crystal	symmetry	case	measured	functional	remark	result
WMoS2Se2	P3m1	neutral W on the Mo site (WMo), 24-atom host supercell	WMoS2Se2 (alloy, P63/mmc): optical gap 1.74 eV (nanostructure, UV-Vis absorbance)	HSE06@PBE	-	calculated widest DOS gap near the Fermi level E_F 1.215 eV; calculated gap between the highest occupied and lowest unoccupied levels 1.215 eV
GeC	P3m1	neutral Ge vacancy (site 3 of 5), 30-atom cell	-	DFT-HSE06	doubtful: the moment doesn't fit the electron count, so bands are partly filled on this k-mesh	calculated widest DOS gap near the Fermi level E_F 0.912 eV; calculated gap between the highest occupied and lowest unoccupied levels 0.000 eV; total spin magnetic moment of the cell 0.667 Bohr magnetons; highest spin magnetic moment among all atomic sites 0.391 Bohr magnetons
MgZn4O5	Cm	neutral O interstitial, 30-atom cell	Mg0.2Zn0.8O (wurtzite, P63mc): band gap 3.58 eV (film, 300 K, UV-Vis transmittance and reflectance)	DFT-PBE	-	calculated widest DOS gap near the Fermi level E_F 1.127 eV; calculated gap between the highest occupied and lowest unoccupied levels 1.127 eV
SnSi2C3	I-4m2	neutral C on the Sn site (CSn), 30-atom host supercell	-	DFT-PBEsol	-	calculated widest DOS gap near the Fermi level E_F 1.228 eV; calculated gap between the highest occupied and lowest unoccupied levels 1.228 eV
SiS2	-	two-dimensional crystal	-	r²SCAN+D3(BJ)	-	calculated widest DOS gap near the Fermi level E_F 2.099 eV; calculated gap between the highest occupied and lowest unoccupied levels 2.099 eV
InGaAl2P4	P3m1	neutral interstitial Li atom (Li(i)), 32-atom host supercell	-	DFT-HSE06	-	calculated widest DOS gap near the Fermi level E_F 2.081 eV; calculated gap between the highest occupied and lowest unoccupied levels 0.000 eV
Al6P5N	P31m	neutral N on the P site (NP) (site 1 of 2), 36-atom host supercell	-	HSE06@PBE	-	calculated widest DOS gap near the Fermi level E_F 2.317 eV; calculated gap between the highest occupied and lowest unoccupied levels 2.317 eV
MgZnSe2	P-4m2	-	-	DFT-HSE06	-	calculated widest DOS gap near the Fermi level E_F 2.784 eV; calculated gap between the highest occupied and lowest unoccupied levels 2.784 eV
SnGeSTe	R3m	-	-	DFT-r2SCAN	-	calculated widest DOS gap near the Fermi level E_F 0.575 eV; calculated gap between the highest occupied and lowest unoccupied levels 0.575 eV
CsPbBr3	I4/mcm	-	-	r²SCAN0	-	calculated widest DOS gap near the Fermi level E_F 3.575 eV; calculated gap between the highest occupied and lowest unoccupied levels 3.575 eV
MgZnO2	Cmmm	-	Mg0.5Zn0.5O (alloy): band gap 4.5 eV (film, metastable solid solution)	DFT-HSE06	-	calculated widest DOS gap near the Fermi level E_F 3.749 eV; calculated gap between the highest occupied and lowest unoccupied levels 3.749 eV
Ge2Si3O10	C2	Al substituting for Ge, 1 in 4	-	DFT-PBE	-	calculated widest DOS gap near the Fermi level E_F 4.357 eV; calculated gap between the highest occupied and lowest unoccupied levels 0.000 eV
Ba2SrTi3O9	Pm	neutral Ba vacancy (site 1 of 2), 30-atom cell	-	r²SCAN+D3(BJ)-ATM	-	calculated widest DOS gap near the Fermi level E_F 2.290 eV; calculated gap between the highest occupied and lowest unoccupied levels 0.000 eV
WMoO4	P-6m2	Cl substituting for O (next to 3 W), 25% Cl	-	HSE03	-	calculated widest DOS gap near the Fermi level E_F 0.254 eV; calculated gap between the highest occupied and lowest unoccupied levels 0.000 eV
α-Ge3N4	-	Al on the Ge site (AlGe) (site 2 of 2), on 1 of 12 sublattice sites	-	DFT-PBEsol	doubtful: the moment doesn't fit the electron count, so bands are partly filled on this k-mesh	calculated widest DOS gap near the Fermi level E_F 2.455 eV; calculated gap between the highest occupied and lowest unoccupied levels 0.000 eV
C	Fd-3m	-	band gap 5.4 eV (diamond, 298 K)	PBE0@PBE	-	calculated widest DOS gap near the Fermi level E_F 5.990 eV; calculated gap between the highest occupied and lowest unoccupied levels 5.990 eV